Relaxed structures from a DFT study of Cr on Bi's site in Bi2Te3 (R-3m)

They can include metastable forms and reference structures, such as a clean host or a free molecule. Learned potentials proposed many of the starting structures, and made any amorphous part.

A periodic cell (Bi19CrTe30, charge -3), relaxed in DD-RSH-CAM:
50
Lattice="-10.9873 3.8061 0 -2.1975 6.3435 -10.4599 -2.1975 -8.8809 -10.4599" pbc="T T T"
Bi -13.164 0.017 -18.862
Bi -8.712 0.041 -18.905
Te -10.939 -1.23 -17.158
Te -6.587 -1.316 -17.135
Te -13.155 2.524 -17.148
Te -13.14 -2.455 -14.272
Te -8.733 -2.501 -14.25
Te -4.353 -2.529 -14.276
Te -6.556 1.334 -14.269
Te -10.878 1.314 -14.229
Te -13.132 5.12 -14.202
Te -8.834 5.061 -14.176
Bi -4.367 -0.011 -12.574
Bi -6.588 -3.839 -12.496
Bi -10.986 -3.748 -12.532
Bi -13.147 0.009 -12.541
Bi -8.72 0.022 -12.534
Bi -6.629 3.783 -12.468
Bi -13.19 7.67 -12.506
Bi -10.999 3.787 -12.428
Te -2.198 -8.852 -10.454
Te -8.8 -5.096 -10.463
Te -10.96 -1.252 -10.485
Te -4.391 2.515 -10.459
Te -6.563 6.324 -10.487
Te -4.33 -4.9 -10.428
Te -6.455 -1.334 -10.437
Te -2.3 -1.295 -10.379
Te -8.768 2.538 -10.433
Te -11.049 6.322 -10.396
Cr -4.377 -2.596 -8.628
Bi -2.161 -6.308 -8.385
Bi -8.7 -2.538 -8.448
Bi -6.585 1.148 -8.39
Bi -11.064 1.255 -8.382
Bi -4.369 5.022 -8.404
Bi -8.754 5.069 -8.379
Bi -2.253 1.185 -8.331
Te -6.385 -3.746 -6.954
Te -2.407 -3.699 -6.865
Te -4.426 -0.409 -6.853
Te -8.816 -0.067 -6.67
Te -6.596 3.718 -6.671
Te -10.978 3.775 -6.655
Te -2.229 3.736 -6.637
Te -2.182 -1.188 -3.775
Te -4.415 2.537 -3.755
Te -8.75 2.582 -3.77
Bi -6.655 1.226 -1.985
Bi -2.209 1.255 -2.037
